Simulation summary

Compound & Space group & System & Method & Result & experimental value \\
\hline
cubic SnNF & F-43m & - & PET-MAD-S 1.6 (machine-learned potential) & formation energy -0.83 eV/atom & - \\
CoAuCuIn & F-43m & - & PET-OMat-S (machine-learned potential) & volume 15.2 Å³/atom & - \\
tetragonal LaAgTi₂O₆ & P4/mmm & - & MACE-MPA-0 (machine-learned potential) & bulk modulus 193 GPa & - \\
tetragonal Ca₃BN₃ & P4/mmm & - & r²SCAN & theoretical band gap 0.89 eV & - \\
tetragonal Ba₂TiPbO₆ & P4/mmm & - & SevenNet-0 (machine-learned potential) & elastic constant C44 73.48 GPa & - \\
monoclinic silver carbonate & P2₁/m & (100) plane strained biaxially by +3% & GGA-PBEsol & lattice constant a 3.079 Å; lattice constant b 9.872 Å; lattice constant c 5.098 Å; density 5.994 g/cm³; mean distance to the nearest neighbour 1.593 Å; shortest distance from Ag to its first shell of neighbours 2.192 Å & Ag2CO3 (P21/m): a = 4.852, b = 9.553, c = 3.255 Å (diffraction structure refinement, on the paper's own axes); unstrained Ag2CO3 (P21/m): density 6.1 g/cm³ \\
monoclinic zinc tetraphosphide & P2₁/c & using the CdP₄ cell parameters & HSE & theoretical smallest direct gap 1.502 eV & - \\
Ni3Sn2Bi2 & Cm & - & r²SCAN & density of states within about 0.2 eV of the Fermi level 0.479 states/eV per atom & - \\